DFT results

La23CmCu24Bi32 in I-4 was studied in hybrid DFT (HSE06), where its computed band gap equals 0.5 eV. Within r2SCAN+rVV10, Cs2Li4SrGe16Si8P24 in P4/m is found to have a computed band gap of 1.6 eV. Within DFT (r2SCAN), Ti2Co2SnSb in P-4m2 is found to have a computed band gap of 0.0 eV. Within G0W0 with spin-orbit coupling, NaLiTlMgSbSe4 in R3m is found to have a computed band gap of 1.2 eV. Rh3As2Se4 in Pbca was studied in DFT (r2SCAN), where its computed band gap equals 0.0 eV. NpZrC2 in R-3m was studied in DFT (r2SCAN), where its computed band gap equals 0.0 eV. GdCu16Cd7InSn7Te24S8 in Cm was studied in hybrid DFT (HSE06), where its computed band gap equals 0.7 eV. Within G0W0 with spin-orbit coupling, rhombohedral GeSe in R3m is found to have a computed band gap of 0.6 eV. Experiment gives GeSe (orthorhombic distorted rocksalt, Pnma) a band gap of 1.1 eV. PdSiO3 in R-3 was studied in hybrid DFT (HSE06), where its computed band gap equals 3.1 eV. (VO)2P2O7 in Pbcn was studied in r2SCAN+U, where its computed band gap equals 2.0 eV. Within hybrid DFT (HSE06), LuBiO4 in P4/nbm is found to have a computed band gap of 2.1 eV. Within DFT (r2SCAN), Hg3Ge20Si3 in Pm-3n is found to have a computed band gap of 1.1 eV. KCu3WS4 in P21 was studied in r2SCANh, where its computed band gap equals 0.7 eV. HgBe3Te4 in P-4m2 was studied in G0W0 with spin-orbit coupling, where its computed band gap equals 1.6 eV. Zr6GeTa2O18 in C2/c was studied in hybrid DFT (HSE06), where its computed band gap equals 3.5 eV. Li2CdSnTe4 in I-42m was studied in DD-r2SCANH with spin-orbit coupling, where its computed band gap equals 1.6 eV. Within DFT (r2SCAN), SrBiO3 in R-3 is found to have a computed band gap of 0.9 eV. α-Li2O was studied in evGW0, where its computed band gap equals 8.6 eV. Experiment gives it a band gap of 8.0 eV. Ag2CdSiSeS3 in Cm was studied in hybrid DFT (HSE06), where its computed band gap equals 1.8 eV. Within an optimally tuned hybrid with spin-orbit coupling, LiGa5S8 in C2 is found to have a computed band gap of 3.5 eV. Within hybrid DFT (HSE06), ZnAl2GeAs4 in P222_1 is found to have a computed band gap of 1.3 eV. Within hybrid DFT (HSE06), Cs3KLi2(PO4)2 in P21/m is found to have a computed band gap of 5.8 eV. Li3In2AlTe6 in I-42d was studied in hybrid DFT (HSE06), where its computed band gap equals 2.5 eV. BaIn4O7 in C2/c was studied in hybrid DFT (HSE06), where its computed band gap equals 3.1 eV.